Computed values

Formula  Space group  System  Theory  Remark  Result  observed
nickel silicide Ni3Si  Pm-3m, #221  (111) facet, 4.0 Å film  DFT (PBEsol)  -  density of states N(E) averaged over approximately EF ± 0.2 eV 1.171 states/eV per atom  -
(11-20) hexagonal MoP surface  -  8.0 Å film  RPBE  -  density of states N(E) averaged over approximately EF ± 0.2 eV 0.882 states/eV per atom  -
CoNiCu intermetallic  Imm2, #44  (010) facet, 8.8 Å film  DFT (PBE)  -  density of states N(E) averaged over approximately EF ± 0.2 eV 1.157 states/eV per atom; spin polarization near EF -75.46 %; maximum atom-resolved spin moment 1.833 Bohr magnetons  -
WP  P-6m2  (11-20) surface, 9.6 Å film  DFT (PBE)  -  density of states N(E) averaged over approximately EF ± 0.2 eV 0.728 states/eV per atom  -
TiCu intermetallic  P-6m2, #187  (11-20) facet, 6.6 Å film  DFT-LDA  -  density of states N(E) averaged over approximately EF ± 0.2 eV 1.216 states/eV per atom  -
Ni2Cu3 intermetallic  -  film, in (001) orientation,, about 12 Å thick ({110} on the underlying cubic axes), with Au for the outermost Cu  DFT-LDA  doubtful  density of states N(E) averaged over approximately EF ± 0.2 eV 0.871 states/eV per atom  -
Fe2RhCo  Cmcm  (001) surface, 4.1 Å film  DFT (PBE)  -  density of states N(E) averaged over approximately EF ± 0.2 eV 0.709 states/eV per atom; spin polarization near EF -62.06 %; maximum atom-resolved spin moment 3.030 Bohr magnetons  -
(110) V surface  Im-3m, #229  12.6 Å film  vdW-DF-C09  -  density of states N(E) averaged over approximately EF ± 0.2 eV 1.631 states/eV per atom  -
palladium nickel silicide PdNiSi2  Pmn21, #31  (100) facet, 8.5 Å film  revPBE  -  density of states N(E) averaged over approximately EF ± 0.2 eV 0.403 states/eV per atom  -
CoNiSi2  Pmc21  -  DFT (PBE)  -  density of states N(E) averaged over approximately EF ± 0.2 eV 0.329 states/eV per atom  -
WMo intermetallic  Cmmm, #65  (100) facet, 7.8 Å film  DFT (PBEsol)  doubtful: the k-mesh, or the interpolation on it, may be too coarse  density of states N(E) averaged over approximately EF ± 0.2 eV 1.299 states/eV per atom  -
tantalum niobium silicide Ta2NbSi6  C222, #21  (001) facet, 19.7 Å film  DFT (r2SCAN)  -  density of states N(E) averaged over approximately EF ± 0.2 eV 0.528 states/eV per atom  -
TiRuO4  Cmmm  -  r2SCAN+rVV10  -  density of states N(E) averaged over approximately EF ± 0.2 eV 0.389 states/eV per atom; spin polarization near EF -89.58 %; maximum atom-resolved spin moment 1.140 Bohr magnetons  -
W3Re intermetallic  Immm, #71  (010) facet, 4.4 Å film  WC  -  density of states N(E) averaged over approximately EF ± 0.2 eV 0.833 states/eV per atom  -
ClFe2P  P4mm, #99  free-standing 2D crystal, 2 layers  rev-vdW-DF2  -  density of states N(E) averaged over approximately EF ± 0.2 eV 0.676 states/eV per atom; spin polarization near EF -21.46 %; maximum atom-resolved spin moment 2.147 Bohr magnetons  -
platinum nickel silicide PtNiSi2  P4mm, #99  (110) facet, 4.6 Å film  DFT (PBEsol)  -  density of states N(E) averaged over approximately EF ± 0.2 eV 0.239 states/eV per atom  -
Co  -  film, in (111) orientation,, about 8 Å thick, with Rh for the outermost Co  DFT (PBE)  -  density of states N(E) averaged over approximately EF ± 0.2 eV 1.454 states/eV per atom; spin polarization near EF -36.89 %; maximum atom-resolved spin moment 1.877 Bohr magnetons  -
palladium platinum germanide PdPt5Ge3  Amm2, #38  (010) facet, 5.8 Å film  DFT (PBEsol)  -  density of states N(E) averaged over approximately EF ± 0.2 eV 0.530 states/eV per atom  -
SeTeZr  P3m1, #156  free-standing 2D crystal, 2 layers  optB88-vdW  -  density of states N(E) averaged over approximately EF ± 0.2 eV 0.243 states/eV per atom  -
WMoGeSi3  Amm2  (010) surface, 4.6 Å film  DFT (PBEsol)  -  density of states N(E) averaged over approximately EF ± 0.2 eV 0.704 states/eV per atom  -
Ti3Cu2Al intermetallic  Pmmn, #59  (010) facet, 8.3 Å film  DFT (r2SCAN)  -  density of states N(E) averaged over approximately EF ± 0.2 eV 0.896 states/eV per atom  -
Pd2Pt4Ge3  Amm2  (010) surface, 5.8 Å film  DFT-LDA  -  density of states N(E) averaged over approximately EF ± 0.2 eV 0.501 states/eV per atom  -
MoRu  P-6m2  (11-20) surface, 5.5 Å film  DFT (PBEsol)  -  density of states N(E) averaged over approximately EF ± 0.2 eV 1.145 states/eV per atom  -
TiMo intermetallic  Cmmm, #65  (010) facet, 13.9 Å film  MS2  -  density of states N(E) averaged over approximately EF ± 0.2 eV 1.109 states/eV per atom  -
TaW2Mo2 intermetallic  Fmm2, #42  (010) facet, 9.1 Å film  DFT (PBE)  -  density of states N(E) averaged over approximately EF ± 0.2 eV 0.798 states/eV per atom  -
WCrGe2Si2  Amm2  -  DFT (PBEsol)  doubtful  density of states N(E) averaged over approximately EF ± 0.2 eV 0.180 states/eV per atom  -
NiW intermetallic  -  film, in (110) orientation,, about 9 Å thick, with Ru for the outermost W  DFT (r2SCAN)  -  density of states N(E) averaged over approximately EF ± 0.2 eV 0.983 states/eV per atom  -
LuAuSn  F-43m  (110) surface, 9.4 Å film  DFT (PBE)  -  density of states N(E) averaged over approximately EF ± 0.2 eV 0.466 states/eV per atom  -
WC-type CMo  -  -  rSCAN  -  density of states N(E) averaged over approximately EF ± 0.2 eV 0.202 states/eV per atom; mean carrier speed at the Fermi energy 5.716 10⁵ m/s  -
NiPt intermetallic  R-3m, #166  -  DFT-LDA  -  density of states N(E) averaged over approximately EF ± 0.2 eV 1.591 states/eV per atom; mean carrier speed at the Fermi energy 3.194 10⁵ m/s; spin polarization near EF -61.51 %; maximum atom-resolved spin moment 0.736 Bohr magnetons  Ni0.5Pt0.5 (alloy, Fm-3m): ordered moment = 0.28 μB (for Ni, magnetic diffuse neutron scattering)
Fe  -  film, in (001) orientation,, about 14 Å thick, with Cu for the outermost Fe  DFT (PBE)  doubtful  density of states N(E) averaged over approximately EF ± 0.2 eV 1.179 states/eV per atom; spin polarization near EF -25.95 %; maximum atom-resolved spin moment 1.880 Bohr magnetons  -
(001) orthorhombic PtSi surface  -  6.0 Å film  DFT (PBEsol)  -  density of states N(E) averaged over approximately EF ± 0.2 eV 0.541 states/eV per atom  -